In experiments on bulk CuAlSe2 (chalcopyrite, I-42d), the band gap is 2.7 eV (direct). We ran r2SCAN0 on the (110) facet of chalcopyrite CuAlSe2 (film 6.0 angstroms in thickness) and found that its calculated energy band gap is 2.5 eV.
When CrPCl in P3m1, No. 156 is calculated with rev-vdW-DF2, the calculated energy band gap is 0.3 eV.
Measurements on bulk Ta2O5 (Amm2) find a band gap of 4.0 eV (powder, diffuse reflectance). We ran HSE06@PBE on the (110) facet of Ta2O5 in Cmmm, No. 65 (film 11.1 angstroms in thickness) and found that its calculated energy band gap is 4.2 eV.
We ran BLYP on the (100) facet of Ni2CuSn in Ama2, No. 40 (film 4.2 angstroms in thickness) and found that its calculated energy band gap is 0.0 eV.
We ran PBE0 on Na3LiSb2Nb2O12 in R3 and found that its calculated energy band gap is 4.8 eV.
When Ga3Al3As3SbP2 in P31m, No. 157 is calculated with PBEsol0, the calculated energy band gap is 2.5 eV.
Experimentally, bulk AgGaSe2 (I-42d) has a band gap of 1.7 eV (optical absorption edge). We ran TPSS on the (110) facet of chalcopyrite AgGaSe2 in I-42d, No. 122 (film 8.4 angstroms in thickness) and found that its calculated energy band gap is 1.6 eV.
We ran DFT-PBE on a sheet of In4Ga4SeS3Te4 and found that its calculated energy band gap is 1.6 eV.
As measured, bulk MgSe (zinc blende, F-43m) has a band gap of 4.05 eV (300 K). We ran HSE06@PBE on the (110) surface of zinc-blende MgSe in F-43m (4.2 Å film) and found that its calculated energy band gap is 4.0 eV.
When Al2CS in R3m, No. 160 is calculated with DFT-PBE, the calculated energy band gap is 0.9 eV.
As measured, bulk SiO2 (quartz, P3121) has a band gap of 9.0 eV (approximate). When the (0001) facet of α-quartz SiO2 (film 10.9 angstroms in thickness) is calculated with LAK, the calculated energy band gap is 4.4 eV.
Experiment gives bulk LiGaS2 (Pna21) a band gap of 3.93 eV (300 K, optical absorption). When the (100) facet of orthorhombic LiGaS2 (film 9.8 angstroms in thickness) is calculated with HSE06@PBE, the calculated energy band gap is 3.6 eV.
Measurements on In3GaAs4 (alloy, F-43m) find a band gap of 0.57 eV (13 K, photoluminescence). We ran DFT (LDA) on In3GaAs4 in Cm, No. 8 and found that its calculated energy band gap is 0.0 eV.
When BaPtSb3 in Fmm2, No. 42 is calculated with DFT-PBE, the calculated energy band gap is 0.0 eV.
We ran B3LYP on Pb2HfSnO6 in Amm2, No. 38 and found that its calculated energy band gap is 3.9 eV.
Experiment gives ZrO2 (phase not stated) a band gap of 5.8 eV (indirect). We ran revPBE on anatase-type ZrO2 in I41/amd and found that its calculated energy band gap is 3.7 eV.
In the lab, SrTiO3 (Pm-3m) shows a band gap of 3.2 eV (cubic perovskite). When cubic SrTiO3 in Pm-3m is calculated with AM05, the calculated energy band gap is 1.9 eV.
Experimentally, bulk InGaO3 (β-Ga2O3 type, C2/m) has a band gap of 3.3 eV (approximate). When the (100) surface of monoclinic InGaO3 in C2/m (12.7 Å film) is calculated with HSE06@PBE (remark: doubtful: the step to a band edge, which was taken from another method's bands, may not hold here), the calculated energy band gap is 3.4 eV.
We ran DFT-PBE on PtPd2NiGe4 in Pm, No. 6 and found that its calculated energy band gap is 0.0 eV.
When a 2D slab of InGaSe2 in R3m, No. 160 (number of layers: 3) is calculated with PBE+D3(BJ), the calculated energy band gap is 0.8 eV.
Experiment gives FeB (Pnma) a band gap of 0 eV (a metal, no gap). We ran DFT-r2SCAN on FeB in I41/amd and found that its calculated energy band gap is 0.0 eV.
We ran DFT-PBE on Cu2AgTaS2Te2 in P2, No. 3 and found that its calculated energy band gap is 1.3 eV.
Measurements on bulk GeO2 (hexagonal, quartz type, P3121) find a band gap of 6.6 eV. We ran HSEsol on the (0001) facet of α-quartz GeO2 in P3221, No. 154 (film 7.6 angstroms in thickness) and found that its calculated energy band gap is 4.6 eV.
When the (010) surface of InAlGa2P4 in Cm (5.9 Å film) is calculated with DFT-PBEsol, the calculated energy band gap is 1.1 eV.
Experimentally, BP (adamantine, F-43m) has a band gap of 2.0 eV (300 K). When wurtzite BP is calculated with DFT (LDA), the calculated energy band gap is 0.8 eV.
In the lab, bulk CuInSe2 (phase not stated) shows a band gap of 1.05 eV (single crystal, 4.2 K, exciton energy plus 5.1 meV binding energy, Se-annealed, photoluminescence). We ran DFT-HSE06 on the (100) facet of CuInSe2 in Pmn21, No. 31 (film 6.2 angstroms in thickness) and found that its calculated energy band gap is 1.4 eV.
We ran DFT-PBEsol on the (100) facet of Li2CaSiO4 in I-42m, No. 121 (film 12.6 angstroms in thickness) and found that its calculated energy band gap is 3.9 eV.
In experiments on Al0.75Ga0.25N (alloy, wurtzite, P63mc), the band gap is 5.25 eV (film, 300 K, deep-UV photoluminescence). When the (11-20) facet of GaAl3N4 in P3m1, No. 156 (film 6.3 angstroms in thickness) is calculated with DFT-PBEsol, the calculated energy band gap is 2.5 eV.
Experiment gives SnSSe (alloy, P-3m1) a band gap of 1.59 eV (nanostructure, diffuse reflectance). We ran PBE0@PBE on a 2D slab of SnSSe in P3m1, No. 156 (number of layers: 3) and found that its calculated energy band gap is 2.1 eV.
We ran DFT-PBE on ScGaN2 in C2/m, No. 12 and found that its calculated energy band gap is 1.2 eV.
We ran DFT-HSE06 on the (001) surface of SnGeO4 in P-421m (18.3 Å film) and found that its calculated energy band gap is 1.8 eV.
When the (001) facet of Rb5H4Cl in I4/mmm, No. 139 (film 9.3 angstroms in thickness) is calculated with DFT-r2SCAN, the calculated energy band gap is 3.1 eV.